With EAM (force field), we obtain for ordered Mo0.75W0.25Au2 (Imm2, No. 44) a V/N of 17.4 Å3/atom.
With PBEsol, we obtain for In6Bi2SbSe3 (C2/m) a V/N of 26.8 Å3/atom.
Calculations on the Fe-Pt-Pd-Mn compound Fe2Pt2PdMn3 (C2/m, No. 12) with PET-OMat-S (machine-learned potential) yield a V/N of 13.9 Å3/atom.
With SevenNet-l3i5+D3(BJ) (machine-learned potential), we obtain for Y2LuScO6 (yttrium lutetium scandium oxide) (P2_1/c, No. 14) a V/N of 12.9 Å3/atom.
With PBEsol+D3(BJ), we obtain for Al2Te5 (aluminum telluride) (I4/m, No. 87) a V/N of 28.3 Å3/atom.
With PBEsol, we obtain for ordered Rb0.5K0.5Cl2 (P-1, No. 2) a V/N of 33.1 Å3/atom.
With EAM (force field), we obtain for the Fe-Pd compound Fe3Pd5 (Cmmm, No. 65) a V/N of 13.7 Å3/atom.
With r²SCANh, we obtain for AgCd2BSe4 (I-4, No. 82) a V/N of 23.8 Å3/atom.
Calculations on CaIrP (calcium iridium phosphide) (I4_1md, No. 109) with PBEsol yield a V/N of 18.8 Å3/atom.
Calculations on SrSiS3 (Pm-3m, No. 221) with r2SCAN yield a V/N of 20.2 Å3/atom.
With PET-OMat-S (machine-learned potential), we obtain for ordered Sr0.5Ca0.5Mg3 (P4/mmm, No. 123) a V/N of 27.0 Å3/atom.
With r2SCAN, we obtain for Pd2CoNiGe2 (palladium cobalt nickel germanide) (P-4m2, No. 115) a V/N of 13.5 Å3/atom.
Measurements on MgWO4 (P2/c) find a volume of 10.98 Å³/atom (diffraction). With MACE-MPA-0 (machine-learned potential), we obtain for MgWO4 (magnesium tungsten oxide) (I4_1/a, No. 88) a V/N of 11.6 Å3/atom.
Calculations on HfZr2Se3Te3 (Cm, No. 8) with rVV10 yield a V/N of 29.0 Å3/atom.
Calculations on the Ca-Zn-Cd compound Ca3Zn2Cd2 (Immm, No. 71) with BEEF-vdW yield a V/N of 27.5 Å3/atom.
With PBEsol, we obtain for CuAgCdSiS2Te2 (C2, No. 5) a V/N of 24.1 Å3/atom.